Simulation summary

AuScCl4 [C2/m], at 3 GPa by GLLB-SC -> theoretical band gap 2.64 eV
In4Al4P4Sb3As [R3m], +0.5% biaxial strain in the (0001) plane by HSE06@PBE -> theoretical smallest direct gap 0.763 eV
CrLaSb3 [Pbcm] by SevenNet-l3i5 (machine-learned potential) -> volume 25.9 Å³ per atom
NiPdKF5 [Imma] by PBE+U -> largest spin moment on one atom 1.830 μB
Mn3Co2Ni7 [P2/m] by AM05 -> density of states within about 0.4 eV of the Fermi level 1.345 states/eV per atom, spin polarisation near the Fermi level 17.60 %, largest spin moment on one atom 2.800 μB
w-BN, uniaxial strain ∥ [11-20]: -2.4% by PBE0 -> theoretical smallest direct gap 10.52 eV [measured: BN (hexagonal (layered), P63/mmc): smallest direct gap 6.42 eV (film, 300 K, photocurrent excitation spectroscopy)]
W4Se5Te3 [Cm] by PET-MAD-S 1.6+D3(BJ) (machine-learned potential) -> energy of formation -0.40 eV per atom
Pt2Se3Te [P-3m1], (0001) in-plane biaxial strain of -1% by r²SCAN+D3(BJ) -> volume 21.6 Å³ per atom
MoWV2S8 [P-6m2], (0001) in-plane biaxial strain of -1.5% by RPBE -> density of states within about 0.4 eV of the Fermi level 0.287 states/eV per atom, spin polarisation near the Fermi level -16.11 %, largest spin moment on one atom 0.668 μB
Si [Ia-3] by PET-MAD-S 1.6 (machine-learned potential) -> volume 18.4 Å³ per atom [measured: volume 18.26 Å³/atom (diffraction)]
WSiC2 [P3m1], +1% uniaxial strain along [11-20] by DFT-PBEsol -> density of states within about 0.2 eV of the Fermi level 0.347 states/eV per atom
CuAu-ordered Ga2PAs by WC -> theoretical smallest direct gap 0.988 eV [measured: GaP0.5As0.5 (alloy, F-43m): smallest direct gap 2.04 eV (polycrystal, 1e+17 carriers per cm³, 300 K, electroreflectance)]